DFT results

Compound; Space group; Case; Functional; Remark; Result; expt.
Y2CuAgO4; P-6m2; -; DFT (r2SCAN); -; "elastic constant C33 278.4 GPa; elastic constant C44 11.34 GPa; Poisson's ratio (Hill average) 0.375"; -
Pt2Pd2Fe5; C2/m; -; EAM (force field); -; volume 12.7 Å³/atom; -
AlB2-type MnB2; P6/mmm; -; DFT (r2SCAN); not the ground state; volume 8.0 Å³/atom; volume = 7.92 Å³/atom (diffraction)
TaRuCo; P6_3/mmc; -; hybrid DFT (HSE06); doubtful: it includes the strain energy of another functional's geometry; formation energy -0.20 eV/atom; -
CsB3S5; P1; -; hybrid DFT (HSE06); -; volume 24.2 Å³/atom; -
ScTi3P2; I4mm; -; PET-OMat-S (machine-learned potential); -; lowest optical phonon at the zone centre (negative if imaginary) 169.1 cm⁻¹; -
TaCo; P4/nmm; -; DFT (PBEsol); doubtful: it relaxed to a cell whose proportions differ from the given one's by over 8%; "density of states within about 0.2 eV of the Fermi level 1.219 states/eV per atom; mean Fermi velocity 2.634 10⁵ m/s; spin polarisation near the Fermi level -13.09 %; largest spin moment on one atom 0.157 μB"; -
SrBi2SnO6; R3; -2.4% biaxial strain in the (10-10) plane, other dimensions held; hybrid DFT (HSE06); -; "mean distance to the nearest neighbour 2.142 Å; shortest distance from Bi to its first shell of neighbours 2.207 Å; longest distance from Bi to its first shell of neighbours 2.590 Å"; -
Pb2MnGa2O6; R-3m; at 5 GPa; DFT (PBEsol); -; magnetic moment 0.21 μB/atom; -
Be5Fe; F-43m; +3% uniaxial strain along [001], other dimensions held; DFT (PBEsol); -; "mean distance to the nearest neighbour 2.161 Å; shortest distance from Be to its first shell of neighbours 2.038 Å; longest distance from Be to its first shell of neighbours 2.533 Å"; -
Mg5Se4Te; I4/mmm; -; DFT (r2SCAN); -; median energy of the optical transitions 5.947 eV; -
BaTaO2; C2/m; -; DFT (r2SCAN); -; formation energy -1.96 eV/atom; -
PbHg2Zn2Se5; R3m; -; PET-OMat-S (machine-learned potential); without LO-TO splitting; highest zone-center phonon 202 cm-1; -
Cs2NaLi2Br5; P1; -1.5% uniaxial strain along [100]; hybrid DFT (HSE06); -; calculated smallest direct gap 5.475 eV; -
Ti2Sn; P6_3/mmc; -; MACE-MPA-0 (machine-learned potential); -; bulk modulus 138 GPa; -
CrNi5; Cmmm; -; MGGAC; -; "density of states within about 0.2 eV of the Fermi level 0.851 states/eV per atom; spin polarisation near the Fermi level 4.52 %; largest spin moment on one atom 2.486 μB"; -
BaSrZr2O6; P4/mmm; -; PET-MAD-S 1.6 (machine-learned potential); -; volume 14.5 Å³/atom; -
C7H5Br2NO2; P-1; +1% uniaxial strain along [010]; HSE06+D3(BJ); -; "calculated smallest direct gap 3.765 eV; hole mass (harmonic mean over directions) 2.503 m_e"; -
PbHfS3; R3c; -2.4% biaxial strain in the (0001) plane, other dimensions held; DFT-LDA; -; electron effective mass 0.35 m_e; -
WAlO4; C2/m; +2% biaxial strain in the (100) plane; hybrid DFT (HSE06); -; volume 10.1 Å³/atom; unstrained WAlO4 (C2/m): volume = 9.78 Å³/atom (diffraction)
HgBrI; Cmc2_1; at 1 GPa; HSE06+D3; -; "calculated smallest direct gap 3.074 eV; median energy of the optical transitions 6.639 eV"; HgBrI (alloy, Cmc21) at ambient pressure: band gap = 2.7 eV (approximate absorption edge from UV-vis diffuse reflectance)
InMnVCl6; P312; -; DFT (PBEsol); -; volume 25.4 Å³/atom; -
VFeCoGa; F-43m; +0.8% uniaxial strain along [001]; WC; -; "density of states within about 0.2 eV of the Fermi level 0.803 states/eV per atom; mean Fermi velocity 1.478 10⁵ m/s; spin polarisation near the Fermi level 82.83 %; largest spin moment on one atom 0.554 μB"; -
CoIn2; Fddd; -0.75% uniaxial strain along [001]; hybrid DFT (HSE06); -; "density of states within about 0.4 eV of the Fermi level 0.454 states/eV per atom; energy relative to the unstrained cell 0.507 meV/atom; uniaxial stress, positive in tension -1.214 GPa"; -